Formula, Symmetry, Case, Functional, Result, measured
monoclinic CuAgAsP3, "P21/c, No. 14", -, r2SCAN+rVV10, E_compound − E_competing phases 50 meV per atom; cohesive energy per atom 3.55 eV per atom, -
FeSi-type RuSi, -, -, r2SCAN meta-GGA, ρ 8.24 g/cm3; E_compound − E_competing phases -77 meV per atom; cohesive energy per atom 6.14 eV per atom, "density = 8.3 g/cm³ (cubic, T^4)"
orthorhombic CoAl4, "Cmmm, No. 65", -, r2SCAN meta-GGA, "current spin polarisation (positive for majority spin) 0.00 %; minimum plasma frequency over all directions 3.62 eV; maximum directional plasma frequency ωp,max 5.84 eV; ρ0λ 18.5 10⁻¹⁶ Ω m²; best-axis resistivity scaling figure of merit ρ0 × λ 13.2 10⁻¹⁶ Ω m²; ρλ along the worst axis 26.3 10⁻¹⁶ Ω m²", -
FeCr3O6, R3, (2-1-13) surface, r2SCAN+U, specific surface energy 1.86 J/m^2, -
rhombohedral ZnSiF6, "R-3, No. 148", -, r2SCAN meta-GGA, ρ 3.90 g/cm3; E_compound − E_competing phases -31 meV per atom; cohesive energy per atom 4.54 eV per atom, -
tetragonal HfZrPt2Ge2, "P-4m2, No. 115", -, "Meep, on r2SCAN with the gap of HSE06", wire-grid extinction ratio (ER) at λ = 365 nm 48.9 dB; WGP transmittance at 365 nm 58 %, -
monoclinic RhVO4, "P2/c, No. 13", -, SCAN, magnetic moment 0.00 μ_B/atom, -
orthorhombic Sr2PdO3, "Immm, No. 71", -, r2SCAN meta-GGA, atomic volume 15.1 A^3/atom, volume = 15.05 Å³/atom (diffraction)
trigonal Mg2GaAl3C4, "P-3m1, No. 164", -, HSE06 hybrid DFT, "computed smallest direct band-gap energy Eg,dir 2.73 eV; computed fundamental gap including spin–orbit effects 2.36 eV; ρ 3.58 g/cm3; E_compound − E_competing phases 118 meV per atom", -
hexagonal ZrTi3, "P6/mmm, No. 191", -, r2SCAN meta-GGA, largest atom-resolved magnetic moment 0.84 μ_B; volume magnetization μ0M 0.00 T; Fermi-level spin polarization magnitude 0.00 %; E(lowest non-FM order) − E(FM) -16 meV per magnetic atom, -
Tl4PdI6, P4/mnc, (211) surface, r2SCAN+rVV10, specific surface energy 0.24 J/m^2, -
Bi2GeTe4, R-3m, -, r2SCAN+rVV10, magnetic moment 0.00 μ_B/atom, -